Simulation summary

1. GdMoO4 (space group #141): MACE-MPA-0 (machine-learned potential) lowest optical phonon frequency at Γ (imaginary shown as negative) 52.19 1/cm
2. CoMoSe4 (space group #13): PET-OMat-S (machine-learned potential) bulk modulus 98 GPa
3. CaMg2Ir (space group #63), biaxially strained by -0.5% in the (001) plane: r2SCAN electronic density of states near the Fermi level (within about 0.2 eV) 0.384 states/eV per atom, strain energy 0.350 meV atom⁻¹, half-trace of the in-plane stress tensor (compression negative) -0.480 GPa
4. Ag2Tl (space group Cmcm): PBEsol electronic density of states near the Fermi level (within about 0.2 eV) 0.271 states/eV per atom, GH 19.59 GPa, VRH Young's modulus 53.67 GPa, Poisson's ratio from the Hill-averaged bulk and shear moduli 0.370, polycrystalline P-wave velocity 2.825 km s⁻¹, isotropic aggregate VS 1.283 km s⁻¹
5. La3Cu3Sb4 (space group I-43d): HSE06 calculated lowest direct bandgap 0.629 eV, median ħω of optical transitions 2.488 eV
6. AgInSe2 (space group #43): r2SCAN volume per atom 28.1 Å³/atom [observed: AgInSe2 (I-42d): volume 27.27 Å³/atom (diffraction)]
7. Ga2F3 (space group #12), under 4 GPa pressure: MS-PBEl (remark: doubtful) reciprocal of the direction-averaged inverse hole effective mass 1.942 m₀
8. Rh2MnIn (space group P4/mmm), spins up-up-down: AM05 magnetic moment per atom 0.38 Bohr magnetons per atom
9. V6SnSb (space group #200): PBEsol electronic density of states near the Fermi level (within about 0.2 eV) 1.135 states/eV per atom, GH 67.95 GPa, VRH Young's modulus 181.6 GPa, second-order elastic constant C11 317.7 GPa, second-order elastic constant C12 117.9 GPa, second-order elastic constant C44 52.25 GPa
10. Mn4GaC2As (space group #187), under 4.5 GPa pressure: PBEsol+DMFT largest long-lived d-shell local moment in the paramagnetic state 1.535 μ_B, largest instantaneous d-shell moment m_inst 2.387 μ_B, effective mass enhancement 3.574
11. S (space group Cmme): TASK (remark: doubtful) me* 0.57 m₀
12. Hf3Pt2NiAl3 (space group #189), uniaxial ε_[0001] = +2.4%, ε⊥ = 0: MS2 electronic density of states near the Fermi level (within about 0.2 eV) 0.380 states/eV per atom